Calculated properties

* Pb4HgS5 (I4): HSE calculated band gap 1.05 eV
* ZrMoZn$_{4}$ (F$\bar{4}$3m): HSE calculated band gap 0.00 eV
* Y$_{3}$CuGa$_{2}$Al$_{3}$ (P$\bar{6}$2m): r²SCAN calculated band gap 0.00 eV
* HfRu$_{3}$B (Pm$\bar{3}$m): HSE calculated band gap 0.00 eV
* Ta$_{2}$Nb$_{2}$C$_{3}$ (R3m): PBEsol+DMFT calculated band gap 0.00 eV
* MgHgSeTe (Cm): HSE calculated band gap 0.62 eV
* SnSi$_{3}$ (R3m), +1.6% (0001) biaxial strain, out-of-plane dimension fixed: GW (G₀W₀@HSE06) calculated band gap 0.91 eV
* AgGa$_{2}$SbSe$_{2}$ (I$\bar{4}$m2): HSE (remark: doubtful) calculated band gap 0.27 eV
* V$_{3}$Mo$_{3}$Al$_{2}$C$_{4}$ (P3m1), in the unit cell of Ta$_{3}$Mo$_{3}$Al$_{2}$C$_{4}$: MS1 calculated band gap 0.00 eV
* LiRuF$_{6}$ (P312): QSGW calculated band gap 6.70 eV
* TlLiZn$_{3}$O$_{4}$ (Cm), in the unit cell of TlLiCd$_{3}$O$_{4}$: GGA-PBEsol (remark: doubtful: a control may not isolate what it is meant to, or may not be quite as described) calculated band gap 1.87 eV
* AgAlSe$_{2}$ (silver aluminium diselenide) (P$\bar{4}$m2), biaxially strained by +2.4% in the (001) plane: TASK calculated band gap 2.22 eV [expt.: unstrained AgAlSe2 (I-42d): band gap = 2.55 eV]
* GeTiO$_{4}$ (Pmmm): HSE calculated band gap 3.11 eV
* MgPb$_{5}$ZnTe$_{7}$ (R3m), in the unit cell of MgCd$_{5}$ZnTe$_{7}$: PBEsol+D3 calculated band gap 0.34 eV
* SrGeBr (R$\bar{3}$m): HISS calculated band gap 0.41 eV
* γ-TiCu, +2.4% (100) biaxial strain, out-of-plane dimension fixed: WC calculated band gap 0.00 eV
* Sn$_{3}$PtS$_{6}$Se$_{2}$ (P3m1), uniaxial [11$\bar{2}$0] strain of +2.4%: HSE12 calculated band gap 0.98 eV
* BaMgAg$_{2}$Al$_{2}$ (P$\bar{3}$m1): r²SCAN+SOC calculated band gap 0.00 eV
* CdCu (P$\bar{6}$m2): sX-LDA calculated band gap 0.00 eV
* B3As2Sb (I-4m2), +2.25% shear strain between [001] and [110]: PBEsol+D3 calculated band gap 0.88 eV
* NaIrS$_{2}$ (R3m): r²SCAN calculated band gap 1.21 eV
* Sb2ScAlO6 (R3m), +2.25% shear strain between [1-100] and [0001]: revPBE0 calculated band gap 5.13 eV
* Zr2W3N5 (P-6m2), on the lattice of Ti2W3N5: GGA-PBEsol calculated band gap 0.00 eV
* Na$_{2}$BiIO$_{6}$ (Fm$\bar{3}$m): HSE (remark: doubtful: two programs disagree under PBEsol) calculated band gap 2.33 eV
* V$_{2}$Al (I4/mmm): HSE calculated band gap 0.00 eV
* NaLaIn2I6 (R3): evGW@r²SCAN calculated band gap 5.08 eV
* C$_{2}$HgN$_{2}$ (I$\bar{4}$2d), under 1 GPa pressure: r²SCAN+rVV10 calculated band gap 4.85 eV
* W$_{2}$MoSi$_{6}$ (C222): HSE calculated band gap 0.32 eV
* Sr2SI2 (R-3m): HSE06+D3 calculated band gap 3.97 eV
* Zn2SnSiN4 (I-4): HSE calculated band gap 2.79 eV
* BaSr$_{3}$O$_{8}$ (Immm): GGA-PBEsol calculated band gap 2.57 eV
* In$_{2}$N (P6$_{3}$mc), in the unit cell of Sc$_{2}$N: HSE12 calculated band gap 0.00 eV